First-principles data

Crystal & Space group & Case & lab value & Theory & Remark & Result \\
\hline
strontium tin oxide Sr$_9$Sn$_3$O$_2$ & P-3m1 & Sn-site Bi (site 2 of 2), 1 of 6 replaced & - & r2SCAN & - & substitution energy E$_{sub}$ -0.10 eV \\
Ga$_7$AlSiAs$_7$ & P1 & far configuration & - & SOGGA & - & calculated largest spacing between adjacent energy levels near the Fermi level 0.708 eV; calculated E$_{gap}$ (HOMO-LUMO) 0.000 eV \\
BaAlGe & P63/mmc & neutral Ge-on-Al antisite, 48-atom cell & - & r2SCAN & - & density of states within about 0.4 eV of the Fermi energy 0.433 states/eV per atom \\
Rb-Na-Bi compound RbNa$_2$Bi & Pmmn & - & - & HSE06 & - & calculated largest spacing between adjacent energy levels near the Fermi level 0.248 eV; calculated E$_{gap}$ (HOMO-LUMO) 0.248 eV \\
lead tin selenide Pb$_3$Sn$_2$Se$_5$ & Immm & (001) slab, 10.7-Å-thick slab & - & GAM & - & E$_{vac}$ − E$_{VBM}$ 4.57 eV \\
Sc5MoN6 & C2/m & (010) surface, 4.7 Å film & - & r²SCAN+SOC & doubtful: it includes the strain energy of another functional's geometry & surface energy σ 2.94 J m-2 \\
CdI2 & P-3m1 & sheet, 1 layer & CdI2 (P63mc): smallest direct gap = 3.8 eV (at an unstated temperature, by optical reflectivity, on a single crystal) & LDA & - & calculated E$_g$^dir 2.598 eV \\
mitrofanovite Pt3Te4 & R-3m & Fe substituting for Pt (next to 3 Pt and 3 Te), 1 in 12 & - & PBEsol & - & density of states within about 0.4 eV of the Fermi energy 0.407 states/eV per atom; near-E$_F$ spin polarization -15.66 %; total spin moment per cell 2.474 μ_B; maximum local spin moment 2.430 μ_B \\
Ba-Pd-Al compound BaPd$_2$Al$_5$ & Immm & (010) slab, 7.3-Å-thick slab & - & PBEsol & - & density of states within about 0.2 eV of the Fermi energy 0.607 states/eV per atom \\
PuSe & Fm-3m & - & a = 5.793 Å (NaCl type, 298 K) & PBEsol & - & cell length a 5.774 Å; ρ 11.15 g cm⁻³; mean nearest-neighbour distance 2.887 Å; avg. distance from Se to its 6 NNs 2.887 Å \\
indium chromium manganese oxide In$_2$CrMnO$_6$ & P1 & - & - & MGGAC & - & maximum local spin moment 3.773 μ_B \\
Nb4SbSe8 & F-43m & - & - & r²SCAN+D3(BJ) & - & E$_f$ -0.80 eV atom⁻¹ \\
Ti-Rh-Cu compound TiRhCu$_4$ & F-43m & neutral antisite Ti on the Rh sublattice, supercell size: 24 atoms & - & LDA & - & density of states within about 0.4 eV of the Fermi energy 0.810 states/eV per atom \\
Co-Pt-Pd compound CoPt$_2$Pd & R-3m & - & - & EAM (force field) & - & lowest optical-branch frequency at the BZ center (negative for an imaginary mode) 53.99 1/cm \\
titanium tantalum aluminum carbide Ti$_5$TaAl$_2$C$_4$ & P-3m1 & neutral C monovacancy (next to 6 Ti), pure-element reservoirs, 48-atom supercell & - & r²SCAN+SOC & - & formation enthalpy 2.71 eV \\
Cs4CrTe4 & I-42m & (110) surface, 10.6 Å film & - & r2SCAN & - & mean nearest-neighbour distance 3.101 Å; slab thickness d between the centres of the outermost atoms 9.856 Å; shortest interatomic distance d$_{min}$ 2.513 Å \\
yttrium germanide YGe$_3$ & Cmcm & - & - & HSE06 & doubtful: it includes the strain energy of another functional's geometry & E$_f$ -0.48 eV atom⁻¹ \\
ordered LiBr$_{0.5}$I$_{0.5}$ & Cm & (010) slab, 6.5-Å-thick slab & - & r²SCAN+D3(BJ)-ATM & - & E$_{vac}$ − E$_{VBM}$ 6.76 eV \\
Zr-Au-Al compound ZrAu$_2$Al$_2$ & - & slab cut parallel to the (100) plane, thickness of about 8 Å, with substitution of the outermost Al by Ga & - & PBEsol & - & mean nearest-neighbour distance 2.636 Å; thickness between the outermost atoms 7.988 Å \\
Cd$_4$Zn$_3$S$_4$Se$_3$ & R3m & S-site N (site 3 of 4), 1 of 12 replaced & - & r2SCAN & - & cell length a 4.045 Å; unit-cell edge length c 70.16 Å; average distance from the dopant site to its 4 nearest neighbors 2.111 Å; lattice volume change on a per-atom basis -2.212 % \\
Mo2SSe2Te & - & sheet & - & HSE06 & doubtful & E$_{vac}$ − E$_{CBM}$ 3.48 eV \\
Hg3Zn3S4Se2 & Pmm2 & - & - & TM & - & calculated largest spacing between adjacent energy levels near the Fermi level 0.232 eV; calculated E$_{gap}$ (HOMO-LUMO) 0.232 eV \\
titanium tantalum niobium carbide Ti$_2$TaNbC$_3$ & R3m & neutral Nb self-interstitial, supercell size: 28 atoms & - & r2SCAN & doubtful: the cell, or its vacuum, may be too small for this result & density of states within about 0.4 eV of the Fermi energy 0.378 states/eV per atom \\
Sr-Pt-In compound Sr$_2$Pt$_2$In & C2/c & (100) slab, 19.9-Å-thick slab & - & r2SCAN & - & mean nearest-neighbour distance 2.865 Å; slab thickness d between the centres of the outermost atoms 18.52 Å; shortest interatomic distance d$_{min}$ 2.671 Å \\